First-principles data

We ran r2SCAN+DMFT at 600 K with no U on the anions on Hf2TiN3 (space group P-3m1) (double counting: following, bands: r2scan, kelvin: 600, wavelength: 5000) and found that its paramagnet's gap in DMFT's optics is 0.0 eV, its reflectance at 5000 nm by DMFT is 97 %, its absorption coefficient at 5000 nm by DMFT is 72.2 per μm, its weight of the conductivity under 0.5 eV by DMFT, as a share of the bands' is 101 %, its solar absorptance of a flat surface by DMFT is 18.6 % and its daylight transmittance of a metal's 10 nm film by DMFT is 57 %. We ran r2SCAN+DMFT at 600 K with a fixed double counting on MnOs (space group P-6m2, #187) (double counting: fixed, bands: r2scan, kelvin: 600, wavelength: 5000) and found that its paramagnet's gap in DMFT's optics is 0.0 eV, its reflectance at 5000 nm by DMFT is 93 %, its absorption coefficient at 5000 nm by DMFT is 49.2 per μm, its weight of the conductivity under 0.5 eV by DMFT, as a share of the bands' is 84 %, its solar absorptance of a flat surface by DMFT is 29.7 % and its daylight transmittance of a metal's 10 nm film by DMFT is 9 %. We ran r2SCAN+DMFT at 600 K with a fixed double counting on beta-cobalt monoaluminide (double counting: fixed, bands: r2scan, kelvin: 600, wavelength: 5000) and found that its paramagnet's gap in DMFT's optics is 0.0 eV, its reflectance at 5000 nm by DMFT is 92 %, its absorption coefficient at 5000 nm by DMFT is 33.4 per μm, its weight of the conductivity under 0.5 eV by DMFT, as a share of the bands' is 88 %, its solar absorptance of a flat surface by DMFT is 47.7 % and its daylight transmittance of a metal's 10 nm film by DMFT is 36 %. In the lab, CoAl (Pm-3m) shows a band gap of 0 eV (metallic, no gap). When wolframite nickel tungsten oxide (double counting: following, bands: pbesol, kelvin: 600, wavelength: 633) is calculated with PBEsol+DMFT at 600 K with no U on the anions, the paramagnet's gap in DMFT's optics is 2.7 eV, the reflectance at 633 nm by DMFT is 20 %, the absorption coefficient at 633 nm by DMFT is 0.0 per μm, the photon energy at which an insulator's absorption reaches 5 per μm by DMFT is 2.9 eV and the solar absorptance of an insulator's 200 nm film by DMFT is 8 %. In experiments on NiWO4 (P2/c), the optical gap is 3.0 eV (from a Tauc plot that assumes an indirect gap, at room temperature, by optical absorption, on a platelet of compacted powder). When Mn3Pt5 (space group Cmmm) (u: 8.0, j: 1.3, double counting: fixed, bands: r2scan, kelvin: 600, wavelength: 5000) is calculated with r2SCAN+DMFT at 600 K with U = 8 eV, J = 1.3 eV and a fixed double counting, the paramagnet's gap in DMFT's optics is 0.0 eV, the reflectance at 5000 nm by DMFT is 90 %, the absorption coefficient at 5000 nm by DMFT is 41.4 per μm, the weight of the conductivity under 0.5 eV by DMFT, as a share of the bands' is 59 %, the solar absorptance of a metal's flat surface by DMFT is 35 % and the daylight transmittance of a metal's 10 nm film by DMFT is 16 %. We ran PBEsol+DMFT at 600 K with no U on the anions and a fixed double counting on spinel Ni2CoO4 (space group Fd-3m) (double counting: fixed, bands: pbesol, kelvin: 600, wavelength: 5000) and found that its paramagnet's gap in DMFT's optics is 0.0 eV, its reflectance at 5000 nm by DMFT is 82 %, its absorption coefficient at 5000 nm by DMFT is 24.6 per μm, its weight of the conductivity under 0.5 eV by DMFT, as a share of the bands' is 82 %, its solar absorptance of a metal's flat surface by DMFT is 47.3 % and its daylight transmittance of a metal's 10 nm film by DMFT is 52 %. We ran r2SCAN+DMFT at 600 K with a fixed double counting on MnCo3Ge2 (space group Pmma, #51) (double counting: fixed, bands: r2scan, kelvin: 600, wavelength: 5000) and found that its paramagnet's gap in DMFT's optics is 0.0 eV, its reflectance at 5000 nm by DMFT is 83 %, its absorption coefficient at 5000 nm by DMFT is 26.8 per μm, its weight of the conductivity under 0.5 eV by DMFT, as a share of the bands' is 81 %, its solar absorptance of a flat surface by DMFT is 43.8 % and its daylight transmittance of a metal's 10 nm film by DMFT is 30 %. We ran r2SCAN+DMFT at 600 K with no U on the anions on VReO4 (space group Cmmm, #65) (double counting: following, bands: r2scan, kelvin: 600, wavelength: 633) and found that its paramagnet's gap in DMFT's optics is 0.0 eV, its reflectance at 633 nm by DMFT is 55 %, its absorption coefficient at 633 nm by DMFT is 40.7 per μm, its weight of the conductivity under 0.5 eV by DMFT, as a share of the bands' is 72 %, its solar absorptance of a metal's flat surface by DMFT is 46 % and its daylight transmittance of a 10 nm film by DMFT is 77.9 %. We ran r2SCAN+DMFT at 600 K with a fixed double counting on L21 Co2TiAl (double counting: fixed, kelvin: 600, wavelength: 365) and found that its paramagnet's gap in DMFT's optics is 0.0 eV, its reflectance at 365 nm by DMFT is 63 %, its absorption coefficient at 365 nm by DMFT is 128.3 per μm, its weight of the conductivity under 0.5 eV by DMFT, as a share of the bands' is 80 %, its solar absorptance of a metal's flat surface by DMFT is 46 % and its daylight transmittance of a metal's 10 nm film by DMFT is 19 %. We ran r2SCAN+DMFT at 600 K with a fixed double counting on Mn2Co3Si (space group P63/mmc, #194) (double counting: fixed, bands: r2scan, kelvin: 600, wavelength: 5000) and found that its paramagnet's gap in DMFT's optics is 0.0 eV, its reflectance at 5000 nm by DMFT is 85 %, its absorption coefficient at 5000 nm by DMFT is 30.5 per μm, its weight of the conductivity under 0.5 eV by DMFT, as a share of the bands' is 95 %, its solar absorptance of a flat surface by DMFT is 35.3 % and its daylight transmittance of a metal's 10 nm film by DMFT is 23 %. We ran r2SCAN+DMFT at 600 K with a U on the anions on PbNiO3 (space group R3c) (double counting: following, bands: r2scan, kelvin: 600, wavelength: 5000) and found that its paramagnet's gap in DMFT's optics is 0.0 eV, its reflectance at 5000 nm by DMFT is 37 %, its absorption coefficient at 5000 nm by DMFT is 4.4 per μm, its weight of the conductivity under 0.5 eV by DMFT, as a share of the bands' is 5 %, its solar absorptance of a metal's flat surface by DMFT is 82 % and its daylight transmittance of a metal's 10 nm film by DMFT is 74 %. When MnCo5 (space group P-3m1) (double counting: fixed, bands: r2scan, kelvin: 600, wavelength: 5000) is calculated with r2SCAN+DMFT at 600 K with a fixed double counting, the paramagnet's gap in DMFT's optics is 0.0 eV, the reflectance at 5000 nm by DMFT is 89 %, the absorption coefficient at 5000 nm by DMFT is 40.9 per μm, the weight of the conductivity under 0.5 eV by DMFT, as a share of the bands' is 64 %, the solar absorptance of a flat surface by DMFT is 29.2 % and the daylight transmittance of a metal's 10 nm film by DMFT is 21 %. We ran r2SCAN+DMFT at 600 K with a fixed double counting on Mn3Ni (space group P-4m2, #115) (double counting: fixed, bands: r2scan, kelvin: 600, wavelength: 5000) and found that its paramagnet's gap in DMFT's optics is 0.0 eV, its reflectance at 5000 nm by DMFT is 84 %, its absorption coefficient at 5000 nm by DMFT is 28.0 per μm, its weight of the conductivity under 0.5 eV by DMFT, as a share of the bands' is 55 %, its solar absorptance of a flat surface by DMFT is 32.5 % and its daylight transmittance of a metal's 10 nm film by DMFT is 19 %. When Mn2Fe3Al4 (space group P-3m1) (double counting: fixed, kelvin: 600, wavelength: 633) is calculated with r2SCAN+DMFT at 600 K with a fixed double counting, the paramagnet's gap in DMFT's optics is 0.0 eV, the reflectance at 633 nm by DMFT is 51 %, the absorption coefficient at 633 nm by DMFT is 58.3 per μm, the weight of the conductivity under 0.5 eV by DMFT, as a share of the bands' is 73 %, the solar absorptance of a metal's flat surface by DMFT is 45 % and the daylight transmittance of a metal's 10 nm film by DMFT is 30 %. We ran r2SCAN+DMFT at 600 K with J = 1.3 eV and a fixed double counting on Mn5Co6Ga (space group Cmmm, #65) (j: 1.3, double counting: fixed, bands: r2scan, kelvin: 600, wavelength: 5000) and found that its paramagnet's gap in DMFT's optics is 0.0 eV, its reflectance at 5000 nm by DMFT is 82 %, its absorption coefficient at 5000 nm by DMFT is 25.3 per μm, its weight of the conductivity under 0.5 eV by DMFT, as a share of the bands' is 37 %, its solar absorptance of a metal's flat surface by DMFT is 37.7 % and its daylight transmittance of a metal's 10 nm film by DMFT is 16 %. When MnFe3Si4 (space group R3, #146) (double counting: fixed, bands: pbesol, kelvin: 600, wavelength: 5000) is calculated with PBEsol+DMFT at 600 K with a fixed double counting, the paramagnet's gap in DMFT's optics is 0.0 eV, the reflectance at 5000 nm by DMFT is 77 %, the absorption coefficient at 5000 nm by DMFT is 18.8 per μm, the weight of the conductivity under 0.5 eV by DMFT, as a share of the bands' is 113 %, the solar absorptance of a metal's flat surface by DMFT is 52.7 % and the daylight transmittance of a metal's 10 nm film by DMFT is 30 %.